compound	space group	system	theory	theoretical band gap [eV]	measured
rhombohedral perovskite AlBiO3(11-20) surface	-	8.0 Å thick film	HSE06@PBE	3.26	-
hcp Y	P63/mmc	(11-20) surface, 5.4 Å film	DFT-PBEsol	0.00	bulk Y (α, P63/mmc): band gap 0 eV (a metal, no gap)
t-zirconia(100) surface	-	7.2 Å thick film	PBE0@PBE	6.09	bulk ZrO2 (tetragonal, P42/nmc): band gap 5.8 eV
TiO2-II	Pbcn	(010) surface, 5.6 Å film	DFT-PBEsol	2.75	TiO2 (Pbcn): band gap 3.18 eV (powder, nanostructure, valence-loss EELS and UV-VIS diffuse reflectance)
Al2GaP2N(100) surface	Imm2	3.6 Å thick film	DFT (LDA)	1.19	-
LiSi2N3(110) surface	Cmc2_1	13.8 Å thick film	PBE0@PBE	5.78	bulk LiSi2N3 (Cmc21): optical gap 6.4 eV (the energy of exciton creation, at an unstated temperature, by diffuse reflectance)
ordered In0.5Ga0.5Se(110) surface	P4/mmm	5.7 Å thick film	DFT-PBEsol	0.00	-
MgO	Fm-3m	(001) surface, 4.2 Å film	HSE06@PBE	4.93	bulk MgO (Fm-3m): band gap 7.8 eV (direct)
AlN	Fm-3m	(001) surface, 22.2 Å film	HSE06+D3(BJ)	4.26	bulk AlN (phase not stated): band gap 6.28 eV (5 K, direct, optical absorption)
ordered Sn0.5Ge0.5(10-10) surface	P-3m1	7.4-Å-thick slab passivated with hydrogen	rev-vdW-DF2	0.00	-
chalcopyrite cadmium tin arsenide(110) surface	-	8.6 Å thick film	DFT-HSE06	1.19	bulk CdSnAs2 (chalcopyrite, I-42d): band gap 0.26 eV (298 K)
silver(001) surface	Fm-3m	4.1 Å thick film	DFT (LDA)	0.00	bulk Ag (Fm-3m): band gap 0 eV (a metal, no gap)